DFT results

In the lab, PrH2 (Fm-3m) shows a formation enthalpy of -200 kJ/mol (single crystal, 298 K). cubic PrH2 (on the r2SCAN structure) was studied in RPA, where its ΔHf equals -0.55 eV per atom. When ScFe2 (P63/mmc) is measured, the net moment is 0.773 μB/atom (at 4 K, from magnetisation isotherms, on a powder). C14 ScFe2 (space group P63/mmc) was studied in AM05, where its magnetic moment equals 0.78 μB/atom. Nd1 O4 V1 (space group I41/amd) was studied in BLYP, where its ΔHf equals -3.17 eV per atom. When I6 Pb5 S2 (C2/m) is measured, a = 14.338, b = 4.437, c = 14.552 Å (single crystal, single-crystal X-ray diffraction, on the paper's own axes). I6 Pb5 S2 (space group C2/m) was studied in MS2, where its lattice parameter a equals 14.564 Å, its b-axis lattice constant equals 4.435 Å, its unit cell dimension c equals 14.819 Å and its beta equals 98.34 degrees. Measurements on RuP2 (Pnnm) find an optical gap of 0.8 eV (300 K, direct). marcasite RuP2 (on the r2SCAN structure) was studied in DD-r2SCANH with spin-orbit coupling, where its calculated E_gap equals 0.88 eV. When Ru2Ge3 (P-4c2) is measured, the band gap is 0.34 eV (tetragonal (high-temperature), high-temperature phase, from resistivity, resistivity vs temperature). tetragonal Ru2Ge3 (on the r2SCAN structure) was studied in B3LYP, where its calculated E_gap equals 1.22 eV. Cu1 Y1 (space group Pm-3m) was studied in HSEsol, where its mean atomic volume equals 20.5 Å^3/atom. In experiments on TaC (Fm-3m), the Young's modulus is 560 GPa, the Poisson's ratio is 0.24 (298 K), the C11 is 595 GPa (B1, single crystal, ultrasonics) and the C12 is 150 GPa (B1, single crystal, neutron data). Within r2SCAN, rock-salt TaC (space group Fm-3m) is found to have an isotropic Young's modulus of 568 GPa, a polycrystalline Poisson's ratio ν of 0.224, an elastic modulus C11 of 755 GPa, an elastic modulus C12 of 136 GPa, an elastic modulus C13 of 136 GPa and an elastic modulus C33 of 755 GPa. Ag6 Mo10 O33 (space group P-1) was studied in r2SCAN, where its crystal cohesive energy equals 5.15 eV per atom. Experimentally, EuZnGeS4 (Fddd) has a = 12.234, b = 20.398, c = 20.682 Å (296 K, diffraction, on the paper's own axes). EuZnGeS4 (space group Fddd) was studied in PBE+D3, where its lattice parameter a equals 12.101 Å, its b-axis lattice constant equals 20.121 Å and its unit cell dimension c equals 20.103 Å. Mn1 O3 Tb1 (space group Pnma) was studied in revPBE (remark: in its own antiferromagnetic order; 4f moments left out), where its magnetic moment equals 0.00 μB/atom. Experiment gives Fe2 Ge1 O4 (Fd-3m) an ordered moment of 3 μB (for Fe, give or take 0.1, in a non-coplanar order with six propagation vectors, by neutron diffraction, on a single crystal). Fe2 Ge1 O4 (space group Fd-3m) was studied in PBE+D3 (remark: D3 may have made this false), where its Fe spin moment equals 3.37 μB. In the lab, Cd1 S4 Tm2 (Fd-3m) shows a band gap of 2.4 eV (spinel). Cd1 S4 Tm2 (space group Fd-3m) (on the r2SCAN structure) was studied in HSE06 (remark: 4f levels left out), where its calculated E_gap equals 2.14 eV. spinel ZnCr2S4 (space group Fd-3m) was studied in PBE0, where its calculated Eg (direct) equals 2.49 eV. tetragonal scheelite BiVO4 was studied in PBE, where its ΔHf equals -1.96 eV per atom. Experiment gives CuF2 (P21/c) a cohesive energy of 3.55 eV per atom (heats of formation). monoclinic CuF2 was studied in r2SCAN, where its crystal cohesive energy equals 3.69 eV per atom. Experimentally, Cr2 O12 S3 (R-3) has a volume of 12.30 Å³/atom (diffraction). Cr2 O12 S3 (space group R-3) was studied in PET-OMATPES (a learned potential that was trained on r2SCAN), at its own relaxed structure and not DFT's, where its mean atomic volume equals 12.3 Å^3/atom. In the lab, Ga1 Zr2 (I4/mcm) shows a volume of 20.39 Å³/atom (diffraction). Ga1 Zr2 (space group I4/mcm) was studied in PET-OMat (a learned potential that was trained on PBE), at its own relaxed structure and not DFT's, where its mean atomic volume equals 20.4 Å^3/atom. O1 S6 Sn2 Sr2 Zn1 (space group P-421m) was studied in r2SCAN, where its crystal cohesive energy equals 4.07 eV per atom. When Th3Si2 (P4/mbm) is measured, the formation enthalpy is -284.9 kJ/mol (tetragonal, 298 K). Within AM05, Th3Si2 (space group P4/mbm) is found to have a ΔHf of -0.71 eV per atom. Experimentally, Au1 Ga2 (Fm-3m) has a volume of 18.57 Å³/atom (diffraction). Au1 Ga2 (space group Fm-3m) was studied in B3LYP, where its mean atomic volume equals 21.0 Å^3/atom. Within revPBE+D3, Cs1 Lu7 S11 (space group Cmce) is found to have a calculated Eg (direct) of 1.90 eV. In experiments on NdPt2 (Fd-3m), a = 7.694 Å (diffraction). Within revPBE, NdPt2 (space group Fd-3m) is found to have a lattice parameter a of 7.845 Å. Ti2AlC MAX phase was studied in r2SCAN-L (remark: the same as without the splitting, since it is a metal in r²SCAN-L), where its highest zone-centre mode frequency (LO/TO splitting included) equals 641 1/cm.